crystal & symmetry & system & theory & remark & result & measured \\
\hline
AlVO4 & P-42_1m & - & DFT-PBE & - & calculated VBM–CBM gap 0.92 eV & - \\
ordered Sb1.5P2As1.5Al2 & R3m & - & DFT-PBE & - & cell volume per atom 24.5 Å^3/atom & - \\
TaTiNb2Cu4 & P4mm & - & TPSS & - & calculated VBM–CBM gap 0.00 eV & - \\
Co3Pd2Ni3 & Pm & biaxially strained by -2% in the (001) plane & DFT-PBE & - & a 4.396 Å; unit-cell edge length b 2.550 Å; cell length c 8.480 Å; density 9.883 g/cm^3; mean nearest-neighbor separation 2.497 Å; shortest center-to-vertex distance in the Ni coordination polyhedron 2.448 Å & - \\
beta-Ga2O3 & C2/m & - & PET-MAD-S 1.6+D3(BJ) (machine-learned potential) & - & cell volume per atom 10.4 Å^3/atom & volume = 10.44 Å³/atom (273 K, diffraction) \\
Hf3NbO8 & P-4m2 & -1.6% biaxial strain in the (110) plane & DFT (r2SCAN) & - & elastic strain energy 8.247 meV/atom; direction-averaged in-plane stress σip (positive for tension) -7.471 GPa & - \\
Pb3Ti2SnO9 & Pm & - & DFT (LDA) & doubtful: it includes the strain energy of another functional's geometry & formation energy -2.30 eV/atom & - \\
ordered Mg0.25Cd0.125Zn0.625Se & R3m & - & DFT-PBE & - & density 4.619 g/cm^3; mean nearest-neighbor separation 2.511 Å; a 4.137 Å; cell length c 81.49 Å; mean bond length between the Se site and its 4 nearest neighbours 2.539 Å & - \\